Calculated properties

1. Sr2TeI2 (P-3m1): PET-MAD-S 1.6+D3(BJ) (machine-learned potential) G_H 8.80 GPa, VRH Young's modulus 22.53 GPa, elastic stiffness constant C11 34.53 GPa, elastic stiffness constant C12 11.64 GPa, elastic stiffness constant C13 11.58 GPa, elastic stiffness constant C33 20.06 GPa
2. lutetium oxide LuO2 (P-1): DFT (r2SCAN) density of states within about 0.2 eV of the Fermi energy 0.483 states/eV per atom
3. yttrium scandium indium nitride YSc2InN4 (P4/mmm), biaxially strained by +2% in the (001) plane, cell otherwise fixed: MACE-MPA-0 (machine-learned potential) min. optical phonon freq. at Γ (imag. as negative) -128.3 cm⁻¹
4. ZrCuAg (I4mm), on the lattice of ZrPdAg: DFT (PBEsol) density of states within about 0.2 eV of the Fermi energy 0.539 states/eV per atom, average v_F 2.223 10⁵ m/s, polarization-averaged intraband plasma energy 2.017 eV, (ρλ)_avg over directions 33.75 10⁻¹⁶ Ω m², ab-plane ρ × λ 25.82 10⁻¹⁶ Ω m², (ρλ)_c 87.44 10⁻¹⁶ Ω m²
5. Ga2AlBP4 (Amm2): hybrid DFT (HSE06) ΔE_f -0.37 eV/atom
6. hafnium niobium nitride HfNb2N (P4/nmm), biaxially strained by +3% in the (001) plane, cell otherwise fixed: hybrid DFT (HSE06) E_strained − E_unstrained 35.40 meV/atom, half-trace of the in-plane stress tensor (compression negative) 11.76 GPa
7. Nb-Pt compound NbPt2 (Immm), +0.8% biaxial strain parallel to (001): SOGGA11 atomic volume 15.9 Å³ per atom; vs observed: unstrained NbPt2 (Immm): volume 15.60 Å³/atom (diffraction)
8. MnFe2ZnN (P4/mmm), +2% biaxial strain in the (110) plane: r2SCAN+rVV10 density of states within about 0.2 eV of the Fermi energy 0.450 states/eV per atom, spin polarization near E_F -66.44 %, largest local magnetic moment (spin contribution) 3.273 μB, E_strained − E_unstrained 8.506 meV/atom, half-trace of the in-plane stress tensor (compression negative) 5.784 GPa
9. zinc-blende BeS (F-43m), -0.5% biaxial strain parallel to (111): DD-RSH-CAM calculated minimum vertical band gap 7.348 eV
10. zinc-blende BP: r2SCAN0 calculated energy gap 2.77 eV; vs observed: band gap 2.0 eV (adamantine, 300 K)
11. Cs4AgAuPAs (Cm): MS1 (remark: doubtful) electron effective mass m* 0.43 m_0
12. silver copper iodide AgCu2I4 (P-42m): optPBE-vdW (remark: doubtful: it includes the strain energy of another functional's geometry) ΔE_f -0.45 eV/atom
13. Co-Pd-Pt compound Co4Pd3Pt (I4/mmm): DFT (PBEsol) density of states within about 0.4 eV of the Fermi energy 1.204 states/eV per atom, spin polarization near E_F -68.19 %, G_H 106.4 GPa, VRH Young's modulus 275.0 GPa, maximum zone-centre vibrational frequency of the computational cell 268.7 cm⁻¹, largest local magnetic moment (spin contribution) 1.893 μB
14. yavapaiite-type BaGeP2O8 (C2/m): DFT (PBEsol) atomic volume 13.0 Å³ per atom; vs observed: volume 12.95 Å³/atom (293 K, diffraction)
15. FrRbK2OBr2 (I4mm): hybrid DFT (HSE06) atomic volume 36.0 Å³ per atom
16. magnesium yttrium gallium silicide MgY3GaSi (I4/mmm): DFT (r2SCAN) ΔE_f -0.44 eV/atom
17. rubidium magnesium chloride RbMgCl3 (Pm-3m), +0.5% biaxial strain parallel to (110): AK13 orientationally averaged electronic relative permittivity ε_r,∞ 2.374, static refractive index n(0) averaged over directions 1.541
18. ordered Rb2Se0.5S2.5 (Cm): DFT (r2SCAN) Rb-site bond distance averaged over the first neighbor shell 3.653 angstrom
19. silver aluminum selenide AgAlSe2 (P3m1), uniaxial [1-100] strain of +0.75%: evGW0@r2SCAN calculated energy gap 2.07 eV; vs observed: unstrained AgAlSe2 (I-42d): band gap 2.7 eV (powder, diffuse reflectance)
20. Cu2In (C2/c), +2.4% biaxial strain in the (010) plane: DFT (r2SCAN) min. optical phonon freq. at Γ (imag. as negative) 36.04 cm⁻¹
21. Mg2Zn3CdS2Se4 (P1), -3% biaxial strain parallel to (100): PET-OMat-S (machine-learned potential) E_strained − E_unstrained 14.34 meV/atom, half-trace of the in-plane stress tensor (compression negative) -3.220 GPa
22. Y-Ti-Pt compound YTiPt (P4/nmm): rMS-RPBEl density of states within about 0.2 eV of the Fermi energy 1.056 states/eV per atom
23. hafnium tin oxide HfSnO4 (C2/m): r2SCAN+D3(BJ) crystal density 7.319 g/cm3, mean distance to the closest neighbouring atom 2.089 angstrom, cell parameter a 10.70 angstrom, b lattice parameter 3.209 angstrom, length of lattice vector c 5.593 angstrom, conventional unit cell angle β 121.4 degrees
24. ruthenium platinum oxide RuPtO4 (Cmmm): DFT (r2SCAN) (remark: without LO-TO splitting) maximum zone-center phonon frequency (no LO-TO splitting) 734 cm⁻¹
25. Co-Cu-Ag compound CoCuAg8 (Cmmm), at the lattice parameters of CoCuPt8: DFT (PBEsol) (remark: doubtful) density of states within about 0.2 eV of the Fermi energy 0.523 states/eV per atom
26. W5Pt (Cmmm): BEEF-vdW ΔE_f 0.12 eV/atom
27. K3H2F (Immm), under an applied pressure of 3 GPa: DFT (r2SCAN) calculated minimum vertical band gap 4.562 eV
28. calcium cobalt ruthenium germanide CaCoRuGe2 (I-4m2): hybrid DFT (HSE06) density of states within about 0.2 eV of the Fermi energy 0.423 states/eV per atom
29. ordered CuBS1.5Se0.5 (C2), +1% biaxial strain parallel to (001): DFT (r2SCAN) d_max from Cu to its first coordination shell 2.384 angstrom, strain perpendicular to the (001) plane -0.741 %
30. Hf-Ir-Cu-In compound HfIrCuIn (F-43m): AM05 density of states within about 0.2 eV of the Fermi energy 0.593 states/eV per atom, average v_F 4.415 10⁵ m/s
31. A15 Ta3Au, uniaxial [001] strain of -0.5%: HSE12s min. optical phonon freq. at Γ (imag. as negative) 80.78 cm⁻¹
32. ordered Cs0.5Rb0.5H2N (Pm), +3% biaxial strain parallel to (001): DFT (r2SCAN) atomic volume 17.3 Å³ per atom